Simulation summary

r2SCAN+rVV10 run on scheelite-type SrZnF4 finished: V/N = 14.1 A^3/atom [experiment: volume 14.42 Å³/atom (diffraction)]
DFT-r2SCAN run on CuPt15Se16 in Fmmm, #69 finished: shear modulus = 24 GPa, Young's modulus (Y) = 67 GPa
DFT-HSE06 run on CdS in P6_3mc, #186 finished: computed band-gap energy = 2.16 eV [experiment: CdS (phase not stated): band gap 2.4 eV (bulk crystal)]
DFT-r2SCAN run on La5Th3N8 in R-3m, #166 finished: V/N = 18.1 A^3/atom
QSGW with the vertex run on BaHf4N6 in Cmcm finished: bandgap Eg (QSGW + vertex) = 1.73 eV, vertex-corrected QSGW direct band gap = 1.73 eV
DFT-r2SCAN run on Sr5Si2P6 in Pbam, #55 finished: V/N = 25.0 A^3/atom
DFT-HSE06 run on YNb2O5N in Pnma, #62 finished: V/N = 12.1 A^3/atom
r2SCAN+D4 run on Nd3N2SeBr in Pnma, #62 finished: shear modulus = 18 GPa, Young's modulus (Y) = 48 GPa
RPBE run on C36 Laves phase MgNi2, (10-10) face finished: hydrogen adsorption energy calculated with the RPBE functional = -0.68 eV, ΔE_ads(CH3) at the RPBE level = 0.50 eV, RPBE-calculated ΔE_ads(H) − ΔE_ads(CH3) = -1.19 eV
DFT-r2SCAN run on Sr24YIr7O48 in P-1, #2 finished: ΔEf = -2.34 eV per atom
r2SCAN+rVV10 run on Ag2CdS2 in P2_1/c, #14, (10-2) face (remark: perhaps lowered by a distortion) finished: surface energy σ = 0.44 J/m^2
r2SCAN+rVV10 run on CsBSe3 in P2_1/c, #14 finished: shear modulus = 9 GPa, Young's modulus (Y) = 23 GPa
r2SCAN+rVV10 run on LaGe in Cmcm, #63, (010) face finished: surface energy σ = 1.09 J/m^2
DFT-r2SCAN run on Pd8Au2Hg in C2/m, #12 finished: bulk elastic modulus = 169 GPa
DFT-r2SCAN run on NaSbS2 in C2/m, #12 finished: ΔEf = -0.78 eV per atom
r2SCAN+rVV10 run on wurtzite GaN in P6_3mc, #186, (21-30) face finished: surface energy σ = 2.19 J/m^2